Calculated properties

1. L12 CoNi3 (space group Pm-3m): GGA-PBEsol V/N 10.4 Å3/atom
2. Pd8CuAg (space group P4/m): GGA-PBEsol V/N 14.5 Å3/atom
3. Nb3Si5C8 (space group P3m1): PET-OMat-S (machine-learned potential) V/N 12.0 Å3/atom
4. VMn3Ag3S8 (space group R-3m), +1.5% isotropic strain within the (0001) plane: GGA-PBEsol V/N 17.2 Å3/atom
5. Zr3Ti2VPd2 (space group C2): PET-OMat-S (machine-learned potential) V/N 18.1 Å3/atom
6. Al2InC (space group P6_3/mmc), external pressure of 4 GPa: GGA-PBEsol V/N 14.2 Å3/atom
7. GeTe2 (space group I-42d): PET-MAD-S 1.6 (machine-learned potential) (remark: doubtful: it relaxed to a cell whose proportions differ from the given one's by over 8%) V/N 35.1 Å3/atom
8. B6P3BiSb2 (space group P3m1): LAK V/N 15.7 Å3/atom
9. Al2In3P2Sb3 (space group R3m): GGA-PBEsol V/N 28.7 Å3/atom
10. MoTa3C4 (space group Pm-3m): HSE V/N 10.8 Å3/atom
11. MnGe (space group P6/mmm): HSEsol (remark: doubtful) V/N 17.6 Å3/atom
12. MgSiO3 ilmenite, under uniaxial strain of -3% in the [1-100] direction: rigid-ion Morse (force field) V/N 9.2 Å3/atom [observed: unstrained MgSiO3 (R-3): volume = 8.75 Å³/atom (diffraction)]
13. Ti4N3 (space group Cmmm): r2SCAN-L V/N 10.8 Å3/atom
14. W4PdGaS8 (space group F-43m): GGA-PBEsol V/N 17.8 Å3/atom
15. simple hexagonal Si (space group P6/mmm): SOGGA V/N 14.6 Å3/atom [observed: Si (Fd-3m): volume = 20.02 Å³/atom (298 K, diffraction)]
16. In2Sc2YN5 (space group R3m), under uniaxial strain of +0.5% in the [0001] direction: GGA-PBEsol V/N 12.4 Å3/atom
17. Sc5SeS4 (space group Immm): HSE V/N 18.0 Å3/atom
18. Sr2Ti2SnO8 (space group C2/m): r2SCAN+rVV10 V/N 13.8 Å3/atom
19. ZrTiSe4 (space group P2/m): vdW-DF-C09 V/N 22.9 Å3/atom [observed: volume = 23.13 Å³/atom (diffraction)]
20. Co7Mo3W2Ti (space group R3m): GGA-PBEsol V/N 12.3 Å3/atom
21. OsTeSe (space group P2/m): SCAN+rVV10 V/N 20.6 Å3/atom
22. perovskite KZnF3 (space group Pm-3m): rSCAN V/N 13.2 Å3/atom [observed: volume = 13.29 Å³/atom (diffraction)]
23. BaSr2Ag4 (space group Immm): r²SCAN V/N 30.9 Å3/atom
24. RhCoAl2 (space group Fm-3m): rSCAN V/N 12.3 Å3/atom